{"formula": "ordered Sn0.6Ge0.2Si0.2", "sg": "R3m", "xc": "GFN1-xTB (tight binding)", "average volume per atom [Å3/atom]": 29}
{"formula": "Na6OS2", "sg": "P-3m1", "xc": "PBEsol+D3(BJ)", "average ε_∞": 3.979, "direction-averaged n(0)": 1.995, "double refraction (n_e − n_o)": 0.011}
{"formula": "LaYInAl", "sg": "F-43m", "case": "using the LaYInZn cell parameters", "xc": "rev-vdW-DF2", "remark": "without LO-TO splitting", "highest-frequency Γ mode without LO–TO splitting [cm^-1]": 205}
{"formula": "AlB7N8", "sg": "P3m1", "xc": "LDA", "calculated band gap E_g [eV]": 3.1}
{"formula": "Co3Ni", "sg": "P-6m2", "xc": "PBEsol", "electronic DOS in a window of about ±0.4 eV centered on the Fermi energy [states/eV per atom]": 1.008, "spin polarization ratio near the Fermi energy [%]": -57.94, "largest single-site spin moment (m_max) [μ_B]": 1.653}
{"formula": "Ta2Se", "sg": "P4/nmm", "case": "+1.6% strain applied along the [100] axis", "xc": "HSE06+D3(BJ)", "lowest zone-centre optic mode frequency (negative when imaginary) [cm^-1]": 56.03}
{"formula": "Sc3In", "sg": "P6_3/mmc", "case": "using the Ti3In cell parameters", "xc": "HSE06", "lowest zone-centre optic mode frequency (negative when imaginary) [cm^-1]": -66.06}
{"formula": "Zr8AgAuIn2", "sg": "C2/m", "xc": "HISS", "average volume per atom [Å3/atom]": 22}
{"formula": "LiPd2Ni9", "sg": "P-3m1", "xc": "r²SCAN+SOC", "calculated band gap E_g [eV]": 0.0}
{"formula": "Sc3AlPb", "sg": "Pm-3m", "xc": "PET-OMAD-S (machine-learned potential)", "Voigt–Reuss–Hill shear modulus [GPa]": 31.26, "Hill-averaged Young's modulus [GPa]": 77.81, "elastic modulus C11 [GPa]": 149.3, "elastic modulus C12 [GPa]": 1.44, "elastic modulus C44 [GPa]": 16.03, "Voigt-Reuss-Hill Poisson ratio ν_VRH": 0.244}
{"formula": "Sc2AgGa3", "sg": "Pmm2", "xc": "LDA", "electronic DOS in a window of about ±0.4 eV centered on the Fermi energy [states/eV per atom]": 0.552}
{"formula": "RbY2InS4", "sg": "P-6m2", "case": "biaxial ε_∥ = -1%, (11-20) plane", "xc": "PBEsol", "remark": "without LO-TO splitting", "highest-frequency Γ mode without LO–TO splitting [cm^-1]": 307}
{"formula": "cubic spinel Ge2SiN4", "xc": "r²SCAN", "remark": "without LO-TO splitting", "highest-frequency Γ mode without LO–TO splitting [cm^-1]": 882}
{"formula": "ordered Rb0.5K0.5SbS2", "sg": "C2", "case": "biaxial ε_∥ = +0.8%, (001) plane", "xc": "HSE06", "remark": "without LO-TO splitting", "highest-frequency Γ mode without LO–TO splitting [cm^-1]": 350}
{"formula": "magnesium orthogermanate", "sg": "Imma", "case": "+1% strain applied along the [001] axis", "xc": "HSE06", "average volume per atom [Å3/atom]": 10, "measured": "unstrained Mg2GeO4 (Fd-3m): volume = 10.01 Å³/atom (diffraction)"}
{"formula": "ordered Zn0.5Hg0.5S0.25Se0.25Te0.5", "sg": "Cmm2", "xc": "LDA", "E_f [eV/atom]": -0.3}
{"formula": "CaSrGaSi", "sg": "Amm2", "xc": "r²SCAN", "ρ(300 K) [micro-ohm cm]": 46}
{"formula": "Rb2MoCl4Br2", "sg": "I4/mmm", "xc": "LDA", "magnetic moment per atom [μB per atom]": 0.2}
{"formula": "AgTlTe", "sg": "Pnma", "xc": "r²SCAN", "calculated smallest direct gap [eV]": 0.978}
{"formula": "NiAu4In", "sg": "P4/mmm", "case": "using the NiAu4Ag cell parameters", "xc": "r²SCAN", "mean nearest-neighbor separation [angstrom]": 2.756, "average distance from the In site to its 12 nearest neighbors [angstrom]": 2.930}
{"formula": "Cu5AuAs2", "sg": "I4/mmm", "xc": "r²SCAN", "conduction-band effective mass [m0]": 0.32}
{"formula": "Rb2PdF6", "sg": "P-3m1", "xc": "BLYP", "E_f [eV/atom]": -2.2}
{"formula": "AuIrSe2", "sg": "R-3m", "xc": "MGGAC", "conduction-band effective mass [m0]": 0.36}
{"formula": "MnCoZn4", "sg": "P4/mmm", "xc": "PBEsol+SOC", "electronic DOS in a window of about ±0.2 eV centered on the Fermi energy [states/eV per atom]": 0.559, "largest single-site spin moment (m_max) [μ_B]": 2.617, "largest orbital moment magnitude on any atom [μ_B]": 0.011}
{"formula": "TiNb2Ru3", "sg": "P4/mmm", "xc": "WC", "calculated band gap E_g [eV]": 0.0}
{"formula": "WPt5", "sg": "P2/m", "xc": "HSE06", "calculated band gap E_g [eV]": 0.0}
{"formula": "B3GaP4", "sg": "P3m1", "xc": "r²SCAN", "crystallographic density D_x [g/cm³]": 3.452, "mean nearest-neighbor separation [angstrom]": 2.018, "a [angstrom]": 3.337, "unit-cell parameter c [angstrom]": 11.28, "average distance from the B site to its 4 nearest neighbors [angstrom]": 2.019}
{"formula": "hafnium monosulfide", "sg": "I4_1md", "case": "biaxial ε_∥ = -3%, (001) plane", "xc": "r²SCAN", "remark": "without LO-TO splitting", "highest-frequency Γ mode without LO–TO splitting [cm^-1]": 369}
{"formula": "Lu2RuNi3", "sg": "R-3m", "case": "-3.6% biaxial strain in the (10-10) plane", "xc": "PET-OMat-S (machine-learned potential)", "strain energy [meV/atom]": 30.50, "average of the two in-plane principal stresses (tension taken as positive) [GPa]": -9.308}
{"formula": "BeZnCd2S4", "sg": "P-42m", "xc": "PBEsol+D3(BJ)", "low-frequency dielectric constant": 9}
{"formula": "ordered Mg0.25Hg0.75S0.5Se0.5", "sg": "R-3m", "xc": "r²SCAN", "average volume per atom [Å3/atom]": 22}
{"formula": "Ta4Nb2C3", "sg": "P3m1", "xc": "rev-vdW-DF2", "electronic DOS in a window of about ±0.2 eV centered on the Fermi energy [states/eV per atom]": 0.256}